Computed values

formula & symmetry & case & measured & theory & remark & V/N [Å^3/atom] \\
\hline
AgAlS2 & P3m1 & - & volume 18.14 Å³/atom (diffraction) & HSE06 & - & 18.4 \\
AuCuGaAl & F-43m & - & - & N12 & - & 15.2 \\
AgGaSeSO₈ & Cm & - & - & MACE-MPA-0+D3(BJ) (machine-learned potential) & - & 13.3 \\
Zr₂Al₃ & Fdd2 & - & - & EAM (force field) & doubtful: it relaxed to a cell whose proportions differ from the given one's by over 8% & 20.0 \\
Mg2TiO4 & I-42d & - & - & SevenNet-l3i5 (machine-learned potential) & - & 13.0 \\
Sr₂TaO₄ & I4/mmm & -1.5% uniaxial strain parallel to [100] & - & PET-MAD-S 1.6 (machine-learned potential) & - & 14.4 \\
Ba4SnH10 & I4/m & - & - & HSE06 & - & 19.4 \\
MnFePtNi₉ & P4mm & - & - & SevenNet-l3i5 (machine-learned potential) & - & 11.4 \\
FePtPdNi & I-4m2 & - & - & SOGGA & - & 12.9 \\
TiCo₇ & Fm-3m & - & - & MEAM (force field) & - & 11.5 \\
NpRh₂Si₂ & I4/mmm & - & - & LDA & - & 15.6 \\
TiGa₇ & Fm-3m & +1% (001) biaxial strain & - & PBEsol+SOC & - & 16.6 \\
Y₃Sb₂Se & Immm & - & - & HSE12s+SOC & - & 27.7 \\
ZnRhF₆ & P3 & - & - & PBEsol & - & 12.3 \\
BaSiBr₆ & Fm-3m & - & - & r²SCAN & - & 43.5 \\
ordered Mg₀.₂₅Cd₀.₂₅Zn₀.₅O & Pm & -1% (010) biaxial strain & - & MACE-MPA-0 (machine-learned potential) & - & 13.3 \\
Ag2CdSiSSe3 & Cm & - & - & PBEsol & - & 24.1 \\
ZrTi₂V₆ & C2/m & at p = 5 GPa & - & SevenNet-l3i5 (machine-learned potential) & - & 14.7 \\
rock-salt tantalum monocarbide & - & -3.6% (111) biaxial strain & unstrained TaC (Fm-3m): volume 11.04 Å³/atom (diffraction) & rVV10 & - & 10.9 \\
MnCo₂Ni₉ & I4/mmm & I4/mmm ordered phase, 56% dissimilar pairs & - & MEAM (force field) & - & 11.1 \\
SrAl₂HfO₆ & R32 & - & - & SevenNet-l3i5 (machine-learned potential) & - & 10.4 \\
ordered HfPtS₁.₅Se₂.₅ & P3m1 & - & - & rev-vdW-DF2 & - & 22.3 \\
indium(I) oxide & R-3m & - & - & r²SCAN+D3(BJ) & - & 19.8 \\
Pb2CGe & R3m & +1.5% uniaxial strain along [0001] & - & r²SCAN & - & 25.4 \\
IrAgZnGa & F-43m & - & - & SCAN+rVV10 & - & 14.3 \\
Rb₂LiMnH₆ & P-3m1 & - & - & MS-B86bl & - & 16.0 \\
Ba5Bi2OSe & P4/mmm & - & - & AM05 & - & 37.4 \\
cubic perovskite sodium niobium oxide & - & at p = 2 GPa & NaNbO3 (Pm-3m) at ambient pressure: volume 12.24 Å³/atom (diffraction) & PBEsol & - & 12.1 \\
C₁₄H₂₄Si₂ & C2/m & at p = 0.5 GPa & C14H24Si2 (C2/m) at ambient pressure: volume 10.27 Å³/atom (173 K, diffraction) & HSE06+D3 & - & 9.3 \\
Cu₃Ag₂In & C2 & - & - & PBEsol & - & 14.7 \\
MnFe₃PtNi & Pmm2 & at p = 2.5 GPa & - & HSE06 & doubtful & 13.2 \\
BaNb₇O₉ & P4/mmm & - & volume 12.86 Å³/atom (diffraction) & PET-OMAD-S (machine-learned potential) & - & 12.7 \\